Calculated properties

GeSiO4 in I-4, (110)-plane biaxial strain: +1.2% by DFT (r2SCAN) -> V/N 15.6 Å^3/atom
α-Si3N4, +2.4% biaxial strain parallel to (0001), zero out-of-plane strain by GFN1-xTB (tight binding) -> strain energy E_s 17.10 meV/atom, mean in-plane stress σ_∥ (positive = tensile) 9.654 GPa
ZrN in P6_3/mmc by DFT-PBE -> V/N 12.1 Å^3/atom [experiment: ZrN (Fm-3m): volume = 11.99 Å³/atom (diffraction)]
BaLaCo2O6 in P4/mmm, (001)-plane biaxial strain: +2% by DFT-PBEsol -> length of lattice vector a 3.927 Å, c-axis lattice parameter 7.431 Å, volumetric mass density 7.102 g/cm3, mean nearest-neighbour distance 2.068 Å, distance from barium to the closest atom in its first coordination shell 2.777 Å, distance from barium to the furthest atom in its first coordination sphere 2.805 Å [experiment: unstrained BaLaCo2O6 (P4/mmm): a = 3.9, c = 7.716 Å (X-ray powder diffraction)]
MgLu in Pm-3m, on the lattice of MgDy by LDA (VWN) -> D(E) averaged from about 0.2 eV below to about 0.2 eV above E_F 1.168 states/eV per atom, average Fermi velocity 3.825 10⁵ m/s
Ga3Te2Se, sheet, +1.5% biaxial strain in its plane by PBE0@PBE (remark: doubtful) -> valence band maximum below the vacuum level 6.04 eV
CoAuAs2S2 in P2_1, (010)-plane biaxial strain: +1.5% by PET-OMat-S (machine-learned potential) -> strain energy E_s 4.141 meV/atom, mean in-plane stress σ_∥ (positive = tensile) 2.531 GPa
CaZrO3 in P4mm, lattice fixed to that of PbZrO3 by DFT-PBEsol -> computed direct gap E_g,dir 3.475 eV
Pb2HfZrO6 in P4/mmm by DFT-PBEsol (remark: doubtful) -> CBM effective mass 0.26 m_e
stishovite (SiO2) in P4_2/mnm by revPBE -> V/N 8.1 Å^3/atom [experiment: volume = 7.77 Å³/atom (diffraction)]
Li2NbBiO6 in R-3 by DFT-PBE (remark: doubtful: it includes the strain energy of another functional's geometry) -> E_f -1.87 eV per atom
Pb2MnHgO4 in P4/mmm by vdW-DF-C09 -> magnetization M 0.00 μ_B/atom
Sc3In2N5 in I4/mmm, +1.5% biaxial strain in the (001) plane by hybrid DFT (HSE06) -> computed direct gap E_g,dir 1.468 eV
Hf3ZrS5Se3 in Pm, uniaxial strain ∥ [100]: +3% by PBE+D3(BJ) -> distance from zirconium to the furthest atom in its first coordination sphere 2.718 Å, average transverse strain -0.521 %
PtCoNiSi6 in I4mm by DFT-PBEsol -> D(E) averaged from about 0.2 eV below to about 0.2 eV above E_F 0.162 states/eV per atom
Nb2MoSi6 in C222, -2.25% biaxial strain in the (001) plane, other dimensions held by DFT-PBEsol -> D(E) averaged from about 0.2 eV below to about 0.2 eV above E_F 0.366 states/eV per atom, strain energy E_s 22.41 meV/atom, mean in-plane stress σ_∥ (positive = tensile) -11.68 GPa
LaAgW2O8 in C2/m by DFT (LDA) -> computed direct gap E_g,dir 2.832 eV
ZrTiH4 in C2/m, (001)-plane biaxial strain: -1% by DFT-PBEsol -> D(E_F) 0.268 states/eV per atom, strain energy E_s 0.788 meV/atom, mean in-plane stress σ_∥ (positive = tensile) -1.528 GPa
Li5AuCl6 in C2/m, lattice fixed to that of Li5AgCl6 by revPBE+D3 -> CBM effective mass 0.79 m_e
Sc2AlIn3N6 in C2/m by DFT (LDA) (remark: doubtful) -> CBM effective mass 0.57 m_e
GeSi2N4 in Cc, (001)-plane biaxial strain: -2.25% by DFT-PBEsol -> distance from germanium to the furthest atom in its first coordination sphere 1.827 Å, ε_zz (z normal to the (001) plane) 1.389 %
ZrNbNi2 in Pm, -3.6% uniaxial strain along [010] by DFT-PBEsol -> V/N 15.1 Å^3/atom
Ni3Pd in Fm-3m, at 8 GPa by MACE-MPA-0 (machine-learned potential) -> lowest zone-centre optic mode frequency (negative when imaginary) 177.6 cm-1
K2NiF4-type Sr2SnO4 in I4/mmm, (100)-plane biaxial strain: +2% by B3LYP -> computed energy band gap 4.62 eV [experiment: unstrained Sr2SnO4 (Cmce): optical gap = 4.6 eV (roughly, at an unstated temperature, by optical absorption)]